MACE-MPA-0 (machine-learned potential) run on trigonal ordered Sn₀.₃₇₅Ge₀.₂₅Si₀.₃₇₅ (P3m1) finished: energy of formation = 0.13 eV per atom
PBEsol+DMFT run on Nb2Ag (Cmmm) finished: calculated band gap = 0.00 eV
r2SCAN run on BaCaTa2O6 (P4/mmm) finished: density = 7.960 g/cm³, mean distance to the nearest neighbour = 2.176 Å, lattice constant a = 4.048 Å, lattice constant c = 8.087 Å, mean distance from the Ca site to its 12 nearest neighbours = 2.821 Å
PBEsol run on CoPd4 (I4/m), spins alternating (110) planes finished: density of states within about 0.4 eV of the Fermi level = 1.572 states/eV per atom, largest spin moment on one atom = 2.072 μB, energy relative to the ferromagnetic start = 140.2 meV per Co atom
r2SCAN run on monoclinic Cu₂CaSiSSe₃ (Cm) finished: mean distance from the Ca site to its 4 nearest neighbours = 2.864 Å
HSE06+D3 run on hexagonal Te₂Se (P6₃mc), -1.5% [0001] uniaxial strain finished: calculated band gap = 0.79 eV
PBEsol run on CSi4 (Imm2), +4.5% biaxial strain in the (001) plane (remark: doubtful: the k-mesh, or the interpolation on it, may be too coarse) finished: density of states within about 0.2 eV of the Fermi level = 0.050 states/eV per atom
PBEsol run on monoclinic ordered Ge₀.₇₅Si₀.₂₅ (C2/m), +1.5% strain along [100], no Poisson relaxation (remark: doubtful: the gap is so narrow that the bands may be inverted) finished: mean electron mass = 0.11 electron masses
PBEsol+DMFT run on tetragonal Ru₂CoPt₄Cu (P4/mmm), biaxial ε_∥ = -1.5%, (001) plane finished: calculated band gap = 0.00 eV
PBEsol run on KNaCdSnS4 (I-4) finished: hole mass (harmonic mean over directions) = 0.839 m_e
rVV10 run on triclinic C₁₆H₄Cl₄N₄ (P1̄), at a pressure of 0.5 GPa finished: volume = 12.0 Å³ per atom [measured: C16H4Cl4N4 (P-1) at ambient pressure: volume = 12.89 Å³/atom (296 K, diffraction)]
optB88-vdW run on TiZrCN (P4/mmm) finished: lowest optical phonon at the zone centre (negative if imaginary) = 236.2 cm⁻¹
r2SCAN run on trigonal CaMg₅As₄ (P3̄m1) finished: volume = 22.2 Å³ per atom
PBEsol run on orthorhombic TiVCr₂N₄ (Pmmm), at a pressure of 2 GPa (remark: doubtful) finished: net moment = 0.51 μB per atom
vdW-DF-cx run on tetragonal ordered Sr₂.₅Ca₀.₅Hg₂ (P4/mmm) finished: calculated band gap = 0.00 eV
HSE06 run on Ba2As2O7 (C2/m) finished: volume = 18.5 Å³ per atom
HSE06 run on monoclinic ordered Mn₂HgSe₀.₅Te₂.₅ (Cm) finished: net moment = 1.67 μB per atom
HSE06 run on orthorhombic Pt₂FeCo (Imm2) (remark: doubtful: it includes the strain energy of another functional's geometry) finished: energy of formation = -0.35 eV per atom
r2SCAN run on tetragonal Ru₂NiAl₃ (P4/mmm) finished: energy of formation = -0.75 eV per atom
SevenNet-l3i5 (machine-learned potential) run on tetragonal ZnTaNi₂ (P4/mmm) finished: volume = 13.1 Å³ per atom
PET-OMat-S (machine-learned potential) run on orthorhombic Ba₂Ni₃O₅ (Cmmm) (remark: doubtful: it relaxed to a cell whose proportions differ from the given one's by over 8%) finished: volume = 15.3 Å³ per atom
HSE06 run on monoclinic CdSbSe₂Cl (C2/m) finished: energy of formation = -0.64 eV per atom
HSE06 run on Al5As3Se3 (Pmm2) finished: volume = 24.1 Å³ per atom
LDA run on GaSCl (Amm2), -0.75% biaxial strain in the (001) plane finished: mean electron mass = 0.36 electron masses